Computed values

When V5S6 (P-31c) is calculated with PBEsol, the atomic volume is 13.8 Å3/atom.
We ran HSE03 on FeCo9Ni2 (P3m1) and found that its atomic volume is 11.9 Å3/atom.
We ran PBEsol on Y2Co2CIn2 (C2/m) and found that its atomic volume is 18.0 Å3/atom.
When CuGaSnSe4 (I-4) is calculated with PET-OMat-S (machine-learned potential), the atomic volume is 25.9 Å3/atom.
We ran rev-vdW-DF2 on Hf2ZrSn2Se10 (P-3m1) (+2% biaxial strain in the (0001) plane) and found that its atomic volume is 26.2 Å3/atom.
When BaPtIrGe2 (I-4m2) is calculated with MACE-MPA-0 (machine-learned potential), the atomic volume is 22.5 Å3/atom.
We ran PBEsol on RhPdIn2 (P4/mmm) (P4/mmm order with 67% unlike pairs) and found that its atomic volume is 16.7 Å3/atom.
When MnSnS4 (P2/m) (spins ferromagnetic) is calculated with r2SCAN+rVV10, the atomic volume is 20.6 Å3/atom.
We ran SevenNet-l3i5 (machine-learned potential) on ordered Al2Zr0.5Ti0.5O5 (Amm2) and found that its atomic volume is 11.0 Å3/atom.
When Ta2Ti5 (C2/m) is calculated with SevenNet-0 (machine-learned potential), the atomic volume is 17.5 Å3/atom.
When Pd2PtCd2S8 (C2/m) is calculated with PBEsol, the atomic volume is 19.9 Å3/atom.
When Zn2PN3 (Cmc2_1) (+1% biaxial strain in the (001) plane) is calculated with PBEsol, the atomic volume is 10.5 Å3/atom.
When Hf2Ti2SnS10 (C2/m) is calculated with PET-MAD-S 1.6+D3(BJ) (machine-learned potential), the atomic volume is 21.2 Å3/atom.
We ran PBEsol on Cu5SnSi (P4/mmm) and found that its atomic volume is 13.7 Å3/atom.
We ran r2SCAN on IrCu2Al4 (Cmmm) and found that its atomic volume is 14.3 Å3/atom.
We ran PET-OMAD-S (machine-learned potential) on Al4As3Sb (P-4m2) and found that its atomic volume is 24.4 Å3/atom.
We ran HSE06 on La2Y3LuO9 (P3m1) (+0.8% biaxial strain in the (10-10) plane) and found that its atomic volume is 14.4 Å3/atom.
We ran PBEsol on EuCu2Al3 (P6/mmm) and found that its atomic volume is 16.9 Å3/atom.
We ran rev-vdW-DF2 on Ga3Se2S (P3m1) (-0.75% biaxial strain in the (0001) plane) and found that its atomic volume is 23.6 Å3/atom.
When Ag2HgGeSeTe3 (Cm) (Cm order with 50% unlike pairs) is calculated with PET-OMat-S (machine-learned potential), the atomic volume is 31.8 Å3/atom.
We ran r2SCAN on ordered Mg0.5Cd0.5S0.5Se0.5 (R3m) (+0.75% uniaxial strain along [0001]) and found that its atomic volume is 25.8 Å3/atom.
When C14H8Se2 (Pbca) (at 4 GPa) is calculated with r2SCAN+D3(BJ), the atomic volume is 9.4 Å3/atom. Measurements on C14H8Se2 (Pbca) at ambient pressure find a volume of 11.95 Å³/atom (293 K, diffraction).
When HfZr4Ag (P4/mmm) is calculated with LDA, the atomic volume is 20.5 Å3/atom.
We ran PBEsol on Rb2CdSi (Cmcm) and found that its atomic volume is 35.5 Å3/atom.
We ran HSE06 on WOs3 (Pmmn) and found that its atomic volume is 14.3 Å3/atom.
We ran r2SCAN on Zr2NiPd (Pmc21) and found that its atomic volume is 17.8 Å3/atom.
We ran HSE06+D3 on C2Cl4N3P (Cmcm) (+0.5% biaxial strain in the (001) plane) and found that its atomic volume is 20.8 Å3/atom.
We ran AM05 on Ti3Sn (Cmcm) (-4.5% biaxial strain in the (001) plane) and found that its atomic volume is 16.2 Å3/atom.
We ran HSE06 on vacancy-ordered double perovskite Rb2SeBr6 and found that its atomic volume is 34.5 Å3/atom.
We ran r2SCAN on Fr9Bi2Sb (Immm) and found that its atomic volume is 54.4 Å3/atom.
We ran PBEsol on Ti3Pt2NiSi3 (P3m1) (+2% uniaxial strain along [11-20]) and found that its atomic volume is 15.9 Å3/atom.
We ran SevenNet-0 (machine-learned potential) on CaWO3 (Imma) and found that its atomic volume is 12.9 Å3/atom.